Computed values

1. stibiocolumbite (SbNbO4), biaxially strained by -1% in the (001) plane: r2SCAN (remark: without LO-TO splitting) maximum zone-center phonon frequency (no LO-TO splitting) 901 cm^-1
2. trigonal Cd1 Hg2 Te3 (P3m1): SevenNet-0+D3(BJ) (machine-learned potential) (remark: without LO-TO splitting) maximum zone-center phonon frequency (no LO-TO splitting) 147 cm^-1
3. rhombohedral Mg1 S5 Zn4 (R3m), +3% biaxial strain parallel to (0001), zero out-of-plane strain: r2SCAN (remark: without LO-TO splitting) maximum zone-center phonon frequency (no LO-TO splitting) 373 cm^-1
4. GaS (R-3m), +2.4% biaxial strain in the (0001) plane, other dimensions held: SevenNet-0+D3(BJ) (machine-learned potential) (remark: without LO-TO splitting) maximum zone-center phonon frequency (no LO-TO splitting) 321 cm^-1; vs measured: GaS (3R rhombohedral R-3m): highest zone-centre phonon 362 cm⁻¹ (film, Raman)
5. tetragonal Ag2 Ni1 (I4/mmm): EAM (force field) (remark: without LO-TO splitting) maximum zone-center phonon frequency (no LO-TO splitting) 198 cm^-1
6. In3ScO6 (R3): PBE (remark: without LO-TO splitting) maximum zone-center phonon frequency (no LO-TO splitting) 583 cm^-1
7. trigonal Pb6 S5 Se1 (P-3m1): MACE-MPA-0 (machine-learned potential) (remark: without LO-TO splitting) maximum zone-center phonon frequency (no LO-TO splitting) 260 cm^-1
8. InAlPAs (R3m), -2% biaxial strain in the (0001) plane: GFN1-xTB (tight binding) (remark: without LO-TO splitting) maximum zone-center phonon frequency (no LO-TO splitting) 415 cm^-1
9. β-quartz silicon(IV) oxide, +2.4% biaxial strain parallel to (0001), zero out-of-plane strain: PBE (remark: without LO-TO splitting) maximum zone-center phonon frequency (no LO-TO splitting) 1105 cm^-1; vs measured: unstrained SiO2 (P42/mnm): highest zone-centre phonon 966.2 cm⁻¹ (Raman)
10. 2H delafossite copper aluminum dioxide, biaxially strained by +1.2% in the (0001) plane: PBEsol (remark: without LO-TO splitting) maximum zone-center phonon frequency (no LO-TO splitting) 820 cm^-1; vs measured: unstrained CuAlO2 (rhombohedral delafossite, R-3m): highest zone-centre phonon 767.2 cm⁻¹ (Raman spectroscopy)
11. cubic Sn1 Th1 (Pm-3m): PBEsol+SOC (remark: without LO-TO splitting) maximum zone-center phonon frequency (no LO-TO splitting) 118 cm^-1
12. tetragonal As1 Ga3 Sb2 (I-4m2): PBE (remark: without LO-TO splitting) maximum zone-center phonon frequency (no LO-TO splitting) 233 cm^-1
13. rhombohedral Bi1 Sb1 Se1 Te2 (R3m), +1.5% biaxial strain parallel to (0001), zero out-of-plane strain: PBE+D3(BJ) (remark: without LO-TO splitting) maximum zone-center phonon frequency (no LO-TO splitting) 165 cm^-1
14. hexagonal Cu1 Mg1 O2 (P-6m2): SevenNet-0 (machine-learned potential) (remark: without LO-TO splitting) maximum zone-center phonon frequency (no LO-TO splitting) 507 cm^-1
15. trigonal Ge1 Si5 (P3m1), 4 GPa: PET-MAD-S 1.6 (machine-learned potential) (remark: without LO-TO splitting) maximum zone-center phonon frequency (no LO-TO splitting) 528 cm^-1
16. monoclinic Ge2 Mo1 Si6 W3 (C2/m): PET-OMat-S (machine-learned potential) (remark: without LO-TO splitting) maximum zone-center phonon frequency (no LO-TO splitting) 407 cm^-1
17. Ti2CN (P4/mmm), +1.6% uniaxial strain along [100]: PET-MAD-S 1.6 (machine-learned potential) (remark: without LO-TO splitting) maximum zone-center phonon frequency (no LO-TO splitting) 578 cm^-1
18. hexagonal Hf3 N8 Si3 (P-6): MACE-MPA-0 (machine-learned potential) (remark: without LO-TO splitting) maximum zone-center phonon frequency (no LO-TO splitting) 788 cm^-1
19. orthorhombic Nb1 O4 Ru1 (Cmmm): PET-OMat-S (machine-learned potential) (remark: without LO-TO splitting) maximum zone-center phonon frequency (no LO-TO splitting) 644 cm^-1
20. trigonal Ga1 In3 S4 (P3m1): PET-OMat-S+D3(BJ) (machine-learned potential) (remark: without LO-TO splitting) maximum zone-center phonon frequency (no LO-TO splitting) 306 cm^-1
21. Y2Mn2O3S3 (P-4m2): CHGNet 0.3.0 (machine-learned potential) (remark: without LO-TO splitting) maximum zone-center phonon frequency (no LO-TO splitting) 592 cm^-1
22. HfTiS2Se2 (C2): PET-OMat-S (machine-learned potential) (remark: without LO-TO splitting) maximum zone-center phonon frequency (no LO-TO splitting) 389 cm^-1
23. anatase titanium(IV) oxide (I41/amd), biaxially strained by -1.2% in the (001) plane: PBE (remark: without LO-TO splitting) maximum zone-center phonon frequency (no LO-TO splitting) 629 cm^-1; vs measured: unstrained TiO2 (anatase, I41/amd): highest zone-centre phonon 639 cm⁻¹ (powder, Raman)
24. hexagonal In2 S1 Se1 (P-6m2): PBE+D3(BJ) (remark: without LO-TO splitting) maximum zone-center phonon frequency (no LO-TO splitting) 273 cm^-1
25. HfZr3O8 (I-42m): PBEsol (remark: without LO-TO splitting) maximum zone-center phonon frequency (no LO-TO splitting) 695 cm^-1
26. PdTl2Si2 (P-3m1): PET-OMAD-S (machine-learned potential) (remark: without LO-TO splitting) maximum zone-center phonon frequency (no LO-TO splitting) 453 cm^-1
27. wurtzite cadmium monosulfide, biaxially strained by +2% in the (0001) plane: Stillinger-Weber (force field) (remark: without LO-TO splitting) maximum zone-center phonon frequency (no LO-TO splitting) 373 cm^-1; vs measured: CdS (F-43m): highest zone-centre phonon 246 cm⁻¹ (film, 4.1 nm, 100 K, in situ resonant Raman)
28. tetragonal Br1 Cs2 I1 (P4/mmm): LDA (remark: without LO-TO splitting) maximum zone-center phonon frequency (no LO-TO splitting) 93 cm^-1
29. cubic strontium titanium trioxide: PBE (remark: without LO-TO splitting) maximum zone-center phonon frequency (no LO-TO splitting) 510 cm^-1; vs measured: highest zone-centre phonon 546 cm⁻¹ (cubic perovskite, earlier experimental reports)
30. TaNbC2 (Pmm2), on the lattice of TaNbN2: PBEsol (remark: without LO-TO splitting) maximum zone-center phonon frequency (no LO-TO splitting) 630 cm^-1
31. monoclinic Hg1 O3 Si1 (C2/m): MACE-MPA-0 (machine-learned potential) (remark: without LO-TO splitting) maximum zone-center phonon frequency (no LO-TO splitting) 798 cm^-1
32. rhombohedral Ga1 In1 Se2 (R3m): SevenNet-0+D3(BJ) (machine-learned potential) (remark: without LO-TO splitting) maximum zone-center phonon frequency (no LO-TO splitting) 254 cm^-1